Calculated properties

1. PtNi3Sn2Si2 (space group Pm): SevenNet-l3i5 (machine-learned potential) bulk modulus B_0 132 GPa
2. cubic barium zirconium oxide (space group #221), (001) in-plane biaxial strain of -1.5%: PBE low-frequency dielectric constant 69.9 [expt.: unstrained BaZrO3 (perovskite, Pm-3m): static permittivity 43 (298 K)]
3. monoclinic aluminium orthophosphate (space group #4), (010) in-plane biaxial strain of +1.5%: HSE06@PBE calculated E_g^dir 7.214 eV
4. trigonal Mn₂CoO₃ (space group #164): r²SCAN total magnetic moment per atom 0.00 μB per atom
5. tetragonal trizinc diphosphide: PBE V/N 18.8 Å^3/atom [expt.: volume 18.59 Å³/atom (diffraction)]
6. monoclinic ordered Mg₀.₃₇₅Zn₀.₆₂₅O (space group #8): PBEsol unit-cell parameter a 21.41 Å, length of lattice vector b 3.262 Å, lattice constant c 5.633 Å, calculated density 4.620 g/cc, mean NN distance 1.971 Å, angle between the a and c axes of the conventional cell 105.3 °
7. AlBNAs (space group P-6m2), +1% biaxial strain in the (0001) plane: HSE06@PBE calculated electronic band gap 1.05 eV
8. cubic LuFe₂ (space group #227): PBEsol DOS near E_F (about ±0.2 eV) 0.871 states/eV per atom, spin polarization around the Fermi energy 19.29 %, largest atomic spin magnetic moment 1.611 μ_B [expt.: ordered moment 1.67 μB (for Fe, polarized neutron scattering)]
9. orthorhombic Pt₃Cd₃Al₂ (space group #25): MACE-MPA-0 (machine-learned potential) lowest Γ-point phonon frequency excluding acoustic modes (imaginary reported as negative) 44.97 cm⁻¹
10. tetragonal Pb₂TiSnO₆ (space group #123): rSCAN calculated E_g^dir 2.166 eV
11. monoclinic HMnO₂ (space group #14), ε_[100] = +3%, uniaxial: LDA longest O–X distance (X = first-shell neighbor) 1.258 Å, average transverse strain -0.850 %
12. rhombohedral ordered PtAs₁.₇₅Sb₀.₂₅ (space group #146): MACE-MPA-0 (machine-learned potential) lowest Γ-point phonon frequency excluding acoustic modes (imaginary reported as negative) 86.87 cm⁻¹
13. tetragonal Pb₂NbSnO₆ (space group #123): PBE (remark: doubtful) DOS near E_F (about ±0.2 eV) 0.350 states/eV per atom
14. TiAl (space group P-3m1): EAM (force field) (remark: doubtful: it relaxed to a cell whose proportions differ from the given one's by over 8%) V/N 17.7 Å^3/atom
15. tetragonal ditantalum pentoxide (space group #139): HSE06 calculated E_g^dir 3.018 eV [expt.: Ta2O5 (Amm2): band gap 4.0 eV (powder, diffuse reflectance)]
16. Co2AlSi2 (space group P-3m1), +1.12% shear strain between [11-20] and [0001]: PBE DOS near E_F (about ±0.2 eV) 0.304 states/eV per atom, E_strained − E_unstrained 0.345 meV per atom, σ_shear 0.832 GPa
17. magnesite (magnesium carbonate) (space group #167): PBE V/N 9.6 Å^3/atom [expt.: volume 9.32 Å³/atom (diffraction)]
18. NaCl-type hafnium(IV) carbide, (001) in-plane biaxial strain of +0.5%: SevenNet-0 (machine-learned potential) E_strained − E_unstrained 1.163 meV per atom, ⟨σ_∥⟩ (tension positive) 2.925 GPa
19. rhombohedral YInFe₂O₆ (space group #155): WC total magnetic moment per atom 0.60 μB per atom
20. monoclinic AgCu₄NiSn₂ (space group #6), (010) in-plane biaxial strain of -0.8%: MACE-MPA-0 (machine-learned potential) V/N 14.8 Å^3/atom
21. cubic Zr₃Ni₃Sb₄ (space group #220), under 5 GPa: r²SCAN V/N 18.1 Å^3/atom [expt.: Zr3Ni3Sb4 (I-43d) at ambient pressure: volume 18.60 Å³/atom (295 K, diffraction)]
22. monoclinic TaVS₅ (space group #6), under 2.5 GPa: PBEsol unit-cell parameter a 4.547 Å, length of lattice vector b 4.041 Å, lattice constant c 7.283 Å, calculated density 4.871 g/cc, mean NN distance 2.273 Å, shortest S–X distance (X in the first shell) 2.198 Å
23. NaCl-type ytterbium(II) selenide: PBEsol calculated density 8.604 g/cc
24. trigonal Cu₂GaScO₄ (space group #164): GW (G0W0 from PBE) calculated electronic band gap 2.21 eV
25. cubic calcium titanium trioxide (space group #221): PBE (remark: doubtful) hole conductivity effective mass (directional harmonic mean) 1.151 m₀
26. Hf2ZrGeO8 (space group P2/m), -1% biaxial strain in the (001) plane: r²SCAN hole conductivity effective mass (directional harmonic mean) 1.941 m₀, E_strained − E_unstrained 2.512 meV per atom, ⟨σ_∥⟩ (tension positive) -3.195 GPa
27. MoTeSe (space group R3m): PBE+D3(BJ) unit-cell parameter a 3.388 Å, lattice constant c 19.59 Å, calculated density 7.739 g/cc, mean NN distance 2.593 Å, shortest Se–X distance (X in the first shell) 2.536 Å, longest Se–X distance (X = first-shell neighbor) 2.536 Å
28. tetragonal TiIr₂Al (space group #123): PBE elastic constant C13 166.2 GPa, elastic constant C33 340.1 GPa, elastic constant C44 100.5 GPa, Hill-averaged Poisson ratio 0.299, speed of sound (longitudinal, polycrystalline) 5.322 km s⁻¹, transverse wave speed c_T in a polycrystalline solid 2.849 km s⁻¹
29. trigonal AgAlMo₂O₈ (space group #164), under 1.5 GPa: HSE06@PBE calculated E_g^dir 4.904 eV
30. Nb2Se3Te (space group P-6m2), P3m1 order with 15% unlike pairs: SevenNet-0 (machine-learned potential) (remark: doubtful: it includes the strain energy of another functional's geometry) relative energy taking the P3m1 atomic ordering with 20% unlike-species pairs as zero 6.587 meV per atom
31. K2PtF4 (space group Fmmm): PET-OMat-S (machine-learned potential) Hill-averaged shear modulus G_H 7.68 GPa, Young's modulus (Voigt–Reuss–Hill average) 21.61 GPa, highest phonon frequency at q = 0 for the cell used in the calculation 439.7 cm⁻¹, Hill-averaged Poisson ratio 0.407, speed of sound (longitudinal, polycrystalline) 3.336 km s⁻¹, transverse wave speed c_T in a polycrystalline solid 1.320 km s⁻¹
32. trigonal Pt₂S₂SeTe (space group #156): LDA calculated electronic band gap 0.00 eV